Calculated properties

DFT-PBEsol predicts that a sheet of TaWSe4 has a formation energy of -0.67 eV per atom.
PET-OMAD-S (machine-learned potential) predicts that BeZn2S2Se [P3m1] has a formation energy of -0.80 eV per atom.
DFT-r2SCAN gives D0a NbNi3 a formation energy of -0.29 eV per atom. Experimentally, NbNi3 (Pmmn) has a formation enthalpy of -130 kJ/mol (give or take 0.049, by calorimetry).
rVV10 gives ZrPtS4 [P2/m] a formation energy of -0.99 eV per atom.
DFT (LDA) gives LaBiAl2O6 [P42/mcm] a formation energy of -2.96 eV per atom.
vdW-DF-C09 predicts that La2Ba2CuO6 [I4/mmm] has a formation energy of -2.80 eV per atom.
r2SCAN+rVV10 predicts that Pb3Si4C3Ge4 [R3m] has a formation energy of 0.50 eV per atom.
DFT-r2SCAN predicts that Sc4GaAlAs6 [P3m1] has a formation energy of -0.90 eV per atom.
PET-OMat-S (machine-learned potential) gives Zn3S2Se [P31m] a formation energy of -0.77 eV per atom.
DFT-PBE predicts that anatase HfO2 [I41/amd] (remark: doubtful: it includes the strain energy of another functional's geometry) has a formation energy of -3.45 eV per atom. Measurements on HfO2 (phase not stated) find a formation enthalpy of -271.5 kcal/mol (298 K).
PBE+D3 predicts that ordered ZnS0.5Se0.5 [P3m1] has a formation energy of -0.81 eV per atom.
DFT (LDA) predicts that BaSnTi2O7 [Imma] has a formation energy of -2.87 eV per atom.
DFT-PBEsol gives HfGeO4 [P21212] a formation energy of -2.64 eV per atom.
PET-MAD-S 1.6 (machine-learned potential) predicts that Cs2TlGaBr3F3 [R3m] has a formation energy of -1.81 eV per atom.
DFT-PBEsol predicts that ordered AlP0.75As0.25 [I-42m] has a formation energy of -0.54 eV per atom.
PET-OMat-S (machine-learned potential) predicts that Hf2CSi [R-3m] has a formation energy of -0.76 eV per atom.
DFT-PBE predicts that ordered AlP0.6As0.4 [R3m] has a formation energy of -0.57 eV per atom.
DFT-PBEsol predicts that InGaAlAs3 [P1] has a formation energy of -0.30 eV per atom.
DFT-PBEsol predicts that ReMoO6 [P4/mmm] (remark: doubtful: it includes the strain energy of another functional's geometry) has a formation energy of -1.83 eV per atom.
DFT-PBEsol predicts that ScBN2 [P-3m1] has a formation energy of -0.44 eV per atom.
revPBE predicts that tausonite (SrTiO3) has a formation energy of -3.14 eV per atom. As measured, it has a formation enthalpy of -1684 kJ/mol (cubic).
PET-OMat-S (machine-learned potential) gives Sc4IrPtGa2 [R-3m] a formation energy of -0.85 eV per atom.
DFT-PBEsol predicts that La2Sc3N5 [Immm] has a formation energy of -1.67 eV per atom.
SevenNet-0 (machine-learned potential) predicts that GaSn [R-3m] (remark: doubtful: it relaxed to a cell whose proportions differ from the given one's by over 8%) has a formation energy of 0.05 eV per atom.